| Formula | Symmetry | Case | Functional | Formation energy [eV per atom] | measured |
|---|---|---|---|---|---|
| titanium niobium silicide Ti2NbSi | Cmcm, No. 63 | - | r2SCAN | -0.51 | - |
| bismuth nickel vanadium oxide BiNiVO5 | P-1, No. 2 | - | r²SCAN+U | -1.85 | - |
| lanthanum platinum silicide La27Pt17Si | P1, No. 1 | - | r2SCAN | -1.03 | - |
| Rb7O3F | Cmcm, No. 63 | - | r2SCAN | -1.35 | - |
| nickel oxide Ni3O4 | Cmmm, No. 65 | - | r²SCAN+U | -1.06 | - |
| terbium gallium tin oxide TbGaSn2O7 | P21/c, No. 14 | - | r²SCAN+rVV10 | -2.34 | - |
| ZnBeTe2 | P-4m2 | no spin | HSEsol | -0.52 | - |
| Sc-Nb-Al compound ScNb2Al4 | I4/mmm, No. 139 | - | PBEsol | -0.39 | - |
| 1T-TaS2 | - | - | optB86b-vdW | -1.11 | TaS2 (P63/mmc): formation enthalpy = -354 kJ/mol (powder, Kubaschewski's thermochemical tables) |
| Hg2OF2 | C2/m, No. 12 | - | HSE06 | -1.02 | - |
| lanthanum aluminum oxide LaAlO3 | Imma, No. 74 | - | r2SCAN | -3.62 | La2Al2O6 (R-3c): formation enthalpy = -3588 kJ/mol (298 K) |
| MnGa7Si8O28 | P1 | - | r2SCAN | -2.56 | - |
| copper cobalt oxide Cu2CoO4 | Fd-3m, No. 227 | - | r²SCAN+U | -0.82 | - |
| Sc2AsTe | R-3m, No. 166 | - | r²SCAN+rVV10 | -1.53 | - |
| CuAsSe | Pbcn, No. 60 | - | r2SCAN | -0.17 | - |
| cesium sodium antimonide Cs2NaSb | P63/mmc, No. 194 | - | r²SCAN+rVV10 | -0.57 | - |
| barium strontium molybdenum nitride Ba7Sr5Mo4N16 | P21, No. 4 | - | HSE06 | -0.94 | - |
| Al2Te2Se | Cc | - | r²SCAN+rVV10 | -0.67 | - |
| yttrium scandium oxide YSc3O6 | Ia-3, No. 206 | - | r²SCAN+rVV10 | -3.88 | - |
| titanium gallium silicide Ti6GaSi | P-6m2, No. 187 | - | r2SCAN | -0.42 | - |
| Cu3TaTeSe3 | R3m, No. 160 | - | HSE06+D3 | -0.47 | - |
| nickel gallium chromium oxide NiGaCrO4 | P4122, No. 91 | - | r²SCAN+U | -2.03 | - |
| Sr-Sn compound SrSn | Cmcm, No. 63 | - | r²SCAN+rVV10 | -0.82 | - |
| Th3B2N3 | Cmmm, No. 65 | - | r2SCAN | -1.42 | - |